Simulation summary

Calculations on HfGa₃ [Pm3̄m] with GGA-PBE yield a rigidity modulus of 28 GPa and a Young's modulus of 78 GPa.
Experimentally, Na3PO4 (tetragonal, P-421c) has a formation enthalpy of -1917 kJ/mol (298 K). Calculations on Na₃PO₄ [Cmcm] with a learned potential, on a structure that the potential relaxed and DFT didn't yield a MLIP-relaxed volume (no DFT relaxation) of 12.18 Å^3/atom, a ΔE_f with both energy and relaxation from an ML potential instead of DFT of -2.428 eV/atom and an energy relative to competing phases from a machine-learning potential, on a geometry optimized with the potential but not with DFT of 51 meV per atom.
With r²SCAN, we obtain for GdCu₂NiO₆ [P1̄] (remark: the magnetic order is undecided) a net magnetic moment μ of 0.00 Bohr magnetons per atom.
With HSE06, on r²SCAN's cells, we obtain for Ca₂HgAs₂ [I4/mmm] a rate of change of the HSE06 band gap with pressure of -106.0 meV per GPa.
Calculations on (H₃O)K₃(HSO₄)₄ [P1] with G₀W₀@r²SCAN, before the exciton yield a one-shot GW bandgap before subtracting the exciton binding energy of 9.73 eV.
Calculations on K₂FeGeTe₄ [I4̄2m] with r²SCAN yield a max. atomic moment of 3.46 μB, a saturation magnetization of 0.18 T and an E(lowest non-FM order) − E(FM) of 16 meV per magnetic atom.
With r²SCAN+U, we obtain for Cr₂O₃F₃ [R3] an average volume per atom of 11.1 Å^3/atom.
Calculations on Mn₄AsCl₅ [P31m] with r²SCAN+U yield an E_form of -1.20 eV/atom.
With GGA-PBE, we obtain for Ba3LaTe5 [P63/mcm] a net magnetic moment μ of 0.00 Bohr magnetons per atom.
In the lab, Cu3SbS4 (I-42m) shows a volume of 19.49 Å³/atom (diffraction). With r²SCAN+rVV10, we obtain for famatinite Cu3SbS4 [I-42m] an average volume per atom of 19.1 Å^3/atom.
Calculations on Bi2I3Cl3 [Fdd2] with DFT-LDA yield an average volume per atom of 35.4 Å^3/atom.
Calculations on Sr3MnCrN4 [C2] with r²SCAN+rVV10 yield a max. atomic moment of 3.32 μB, a saturation magnetization of 0.00 T and an E(lowest non-FM order) − E(FM) of -26 meV per magnetic atom.